Calculated properties

At the PET-OMat-S+D3(BJ) (machine-learned potential) level, In2AlGa3N6 (space group P31m, No. 157) (+1.5% [1-100] uniaxial strain) shows a ΔE vs. the undeformed cell of 2.059 meV atom⁻¹ and a uniaxial stress (tension positive) of 3.399 GPa. According to PBE+U, Re2Co2SrO7 (space group R32, No. 155) has a net magnetic moment μ of 0.00 μB per atom. At the GFN1-xTB (tight binding) level, Ga4NPAs2 (space group Aem2, No. 39) shows a volume of 20.3 Å³/atom. According to DFT (r2SCAN), rutile-type nickel difluoride (biaxial ε∥ = +1.6%, (001) plane) (remark: doubtful) has a direction-averaged hole mass mh (harmonic mean) of 6.380 m0. According to DFT (PBE), V2NbTaO10 (space group Pm, No. 6) (pressure: 5 GPa) has a direction-averaged hole mass mh (harmonic mean) of 2.546 m0. When MnS (Fm-3m) is measured, the volume is 17.82 Å³/atom (diffraction). According to revPBE, α-manganese monosulfide (space group Fm-3m, No. 225) (remark: not the ground state) has a volume of 17.6 Å³/atom. At the DFT (PBE) level, LaCr2BO6 (space group R32) (+0.75% shear strain between [1-100] and [0001]) shows a net magnetic moment μ of 0.00 μB per atom. At the MACE-MPA-0 (machine-learned potential) level, AuAsP2O7 (space group C2, No. 5) shows a min. optical phonon freq. at Γ (imag. as negative) of -40.21 cm^-1. At the DFT (PBEsol) level, Fe2CoNi2 (space group I4mm) shows a cell length a of 2.437 Å, a c of 18.08 Å, a calculated density of 8.913 g/cm^3 and an average nearest-neighbor distance of 2.433 Å. According to GFN1-xTB (tight binding), W7Ta (space group P2/m, No. 10) has an arithmetic mean of the Voigt and Reuss shear moduli of 153.7 GPa, a Hill-averaged Young's modulus of 396.1 GPa, a Poisson's ratio νH in the Hill approximation of 0.289, a longitudinal wave velocity of the polycrystalline aggregate of 5.330 km/s, an aggregate shear-wave velocity VS of 2.905 km/s and a Debye temperature (elastic) of 377.2 K. At the WC level, Fe5Co4Pt (space group P4/mmm) (remark: doubtful: it includes the strain energy of another functional's geometry) shows a formation energy from the elements of -0.05 eV/atom. At the PET-OMat-S+D3(BJ) (machine-learned potential) level, InGa3TeSe3 (space group P3m1) (+2% uniaxial strain along [11-20]) shows a ΔE vs. the undeformed cell of 1.900 meV atom⁻¹ and a uniaxial stress (tension positive) of 1.156 GPa.